Simulation summary

At the r2SCAN level, trigonal GaAlBP$_{3}$ [P3m1] shows a calculated minimum direct band gap of 1.367 eV.
According to PBEsol, monoclinic ordered Sc$_{0.5}$Al$_{0.5}$N [C2/m] (remark: without LO-TO splitting) has a highest optical phonon frequency at Γ of 712 1/cm.
At the PET-OMat-S+D3(BJ) (machine-learned potential) level, GeSi3O8 [P3] (-2% biaxial strain in the (11-20) plane) shows a volume per atom of 15.5 Å³/atom.
Measurements on NaBr (Fm-3m) find a band gap of 7.1 eV. According to r2SCAN, orthorhombic sodium bromide [Cmcm] has a calculated minimum direct band gap of 4.559 eV.
According to PBEsol, tetragonal ordered MgSe$_{0.8}$Te$_{0.2}$ [I-4m2] has a harmonic average of the effective mass of holes over crystal directions of 0.701 m_0, a G$_{Hill}$ of 14.10 GPa, a polycrystalline Young's modulus (Hill) of 38.33 GPa, an elastic stiffness coefficient c$_{11}$ of 69.64 GPa and an elastic stiffness coefficient c$_{12}$ of 27.49 GPa.
Experiment gives InN (P63mc) a bulk modulus of 144 GPa (wurtzite, X-ray diffraction). At the PBEsol level, indium nitride shows a bulk modulus B$_{0}$ of 135 GPa.
According to vdW-DF, orthorhombic As$_{3}$AlB$_{2}$N$_{6}$ [Amm2] (remark: doubtful) has an electronic density of states near the Fermi level (within about 0.4 eV) of 0.252 states/eV per atom.
At the PW91 level, CaGaAl2As [P3m1] shows an electronic density of states near the Fermi level (within about 0.2 eV) of 0.205 states/eV per atom.
At the AM05 level, rhombohedral SrSc$_{2}$TiO$_{6}$ [R32] shows an electron band mass of 1.08 m_0.
According to PBE, orthorhombic Ti$_{3}$NbSi$_{2}$Pb$_{2}$ [Pmmm] (under an applied pressure of 16 GPa) has a volume per atom of 16.5 Å³/atom.
At the PBEsol+D3(BJ) level, tetragonal SnZnO$_{2}$ [P4mm] (remark: doubtful: it includes the strain energy of another functional's geometry) shows a heat of formation of -1.15 eV per atom.
According to LDA, LaGdO2Se [P3m1] has a largest local magnetic moment (spin contribution) of 6.875 μ_B.
Experiment gives Mg3Sb2 (P-3m1) a volume of 26.18 Å³/atom (diffraction). According to r2SCAN, anti-La2O3-type Mg$_{3}$Sb$_{2}$ has a volume per atom of 26.2 Å³/atom.
According to PBE, InAlAsSb [R3m] (remark: without LO-TO splitting) has a highest optical phonon frequency at Γ of 332 1/cm.
As measured, ZrC (cubic face-centered, Fm-3m) has a density of 6.6 g/cm³. At the r2SCAN level, hexagonal zirconium carbide [P-6m2] shows a mass per unit volume of 6.305 g/cm3, a mean nearest-neighbour distance of 2.391 Å, a unit cell dimension a of 3.272 Å, a c-axis lattice parameter of 2.932 Å and a shortest Zr–X distance (X any atom) of 2.391 Å.
According to revTPSS, rhombohedral Li$_{2}$ZrTeO$_{6}$ [R3] (remark: doubtful: it includes the strain energy of another functional's geometry) has a heat of formation of -2.15 eV per atom.
At the LDA+SOC level, tetragonal SrAl$_{2}$TaO$_{6}$ [P4/mmm] (under an applied pressure of 2 GPa) shows a volume per atom of 9.5 Å³/atom.
As measured, Cu (Fm-3m) has a volume of 11.60 Å³/atom (diffraction). At the r2SCAN level, Cu [Fm-3m] shows a volume per atom of 11.4 Å³/atom.
According to PBE+D3(BJ), TiReS2Se2 [Pm] has an electronic density of states near the Fermi level (within about 0.4 eV) of 0.473 states/eV per atom.
At the SevenNet-l3i5 (machine-learned potential) level, tetragonal AlSi$_{2}$TaO$_{8}$ [I-4m2] (remark: without LO-TO splitting) shows a highest optical phonon frequency at Γ of 1030 1/cm.
At the PBEsol level, hexagonal Hf$_{3}$P$_{2}$S$_{3}$ [P-62m] shows a volume per atom of 18.7 Å³/atom.
At the PBEsol level, tetragonal PbSn$_{4}$Se$_{5}$ [I4/mmm] (+1.5% [100] uniaxial strain) shows a volume per atom of 26.8 Å³/atom.
At the PBEsol level, monoclinic scandium niobate [P2$_{1}$] shows an average nearest-neighbor distance at the 6-coordinate Sc site of 2.134 Å.
According to MACE-MPA-0 (machine-learned potential), Y2ScAlN4 [R-3m] has a volume per atom of 12.3 Å³/atom.